Calculated properties

CsCdAuS₂ (space group Cmme, orthorhombic) was studied in r²SCAN+rVV10, where its calculated Eg equals 2.53 eV. Experimentally, CsCdAuS2 (phase not stated) has a band gap of 3.0 eV.

Within HSE06, LiBiGe₃Te₅ (space group Cm, monoclinic) is found to have a calculated Eg of 1.04 eV.

BaPb(BO₃)₂ (space group R-3, rhombohedral) was studied in HSE06, where its calculated Eg equals 3.69 eV.

Al₃BC₃ (space group P6₃/mmc, hexagonal) was studied in r²SCAN+rVV10, where its calculated Eg equals 2.11 eV.

tetragonal TlInTe₂ was studied in r²SCAN+rVV10, where its calculated Eg equals 0.72 eV. Experiment gives it a band gap of 0.86 eV (indirect).

Within PBE0, AlTa₂O₆ (space group P4₂/mnm, tetragonal) is found to have a calculated Eg of 2.21 eV.

InNbO₄ (space group C2/m, monoclinic) was studied in G0W0 with spin-orbit coupling, where its calculated Eg equals 5.55 eV.

Fe₂Mo₃O₈ (space group P6₃mc, hexagonal) was studied in r²SCAN+U, where its calculated Eg equals 1.56 eV. Experimentally, it has a band gap of 1.0 eV (polar hexagonal A2Mo3O8 (kamiokite type), single crystal, optical transmittance).

Cu₃In (space group P6₃/mmc, hexagonal) was studied in r2SCAN, where its calculated Eg equals 0.00 eV.

Cr₃B₄ (space group Immm, orthorhombic) was studied in PBEsol, where its calculated Eg equals 0.00 eV. Experiment gives it a band gap of 0 eV (metallic, no gap).

CaLaGa₃OS₆ (space group Cmm2, orthorhombic) was studied in HSE06, where its calculated Eg equals 3.63 eV.

Within HSE06, Sr3Si2As4 (space group C2/c) is found to have a calculated Eg of 1.50 eV.

Within HSE06, wurtz-stannite Cu₂CdSiS₄ is found to have a calculated Eg of 2.38 eV. Experimentally, it has a band gap of 2.45 eV (wurtz-stannite, 300 K, indirect).

ordered Ga₀.₅Al₀.₅Sb (space group P-4m2, tetragonal) was studied in HSE06, where its calculated Eg equals 1.07 eV.

Within HSE06, In₂Ti₂O₇ (space group Pnma, orthorhombic) is found to have a calculated Eg of 2.59 eV.

Li2TeO4 (space group P4122) was studied in HSE06, where its calculated Eg equals 4.43 eV.